Calculated properties

In experiments on Sr(N3)2 (Fddd), the formation enthalpy is 8.8 kJ/mol (298 K). r2SCAN predicts that Sr(N3)2 (Fddd) has a heat of formation of -0.23 eV/atom.
r2SCAN gives LiGdTe2 (P3m1, No. 156) a heat of formation of -1.50 eV/atom.
PBEsol predicts that Hf2PdSb3 (P-4m2, No. 115) has a heat of formation of -0.53 eV/atom.
r2SCAN+D4 gives LaBiO2I2 (P4mm) a heat of formation of -2.08 eV/atom.
r2SCAN gives Na2BaF4 (Pnma, No. 62) (spin polarisation off) a heat of formation of -3.40 eV/atom.
r2SCAN gives Ba2PtAl (R3m) a heat of formation of -0.66 eV/atom.
PBEsol gives Y2Fe2Si2C (C2/m, No. 12) a heat of formation of -0.78 eV/atom.
r2SCAN+rVV10 predicts that Tb5ZnTe4 (C2/m, No. 12) has a heat of formation of -1.36 eV/atom.
r2SCAN predicts that Cu2FeGeSe4 (Pmn2_1, No. 31) has a heat of formation of -0.32 eV/atom.
r2SCAN+rVV10 gives Ca3SnTe4 (R-3m) a heat of formation of -1.49 eV/atom.
r2SCANh predicts that orthorhombic LaInO3 (Pnma) has a heat of formation of -2.82 eV/atom.
r2SCAN+rVV10 predicts that Ag2CdSiS4 (I-42m, No. 121) has a heat of formation of -0.55 eV/atom.
In experiments on ScZn (Pm-3m), the formation enthalpy is -83 kJ/mol (298 K, high-temperature direct synthesis calorimetry). r2SCAN gives B2 ScZn (Pm-3m, No. 221) a heat of formation of -0.41 eV/atom.
r2SCAN predicts that LuRu2Si2 (I4/mmm, No. 139) has a heat of formation of -0.92 eV/atom.
r2SCAN predicts that La5Ru2 (C2/c, No. 15) has a heat of formation of -0.29 eV/atom.
r2SCAN predicts that TmMg3Au2 (Pmc2_1, No. 26) has a heat of formation of -0.63 eV/atom.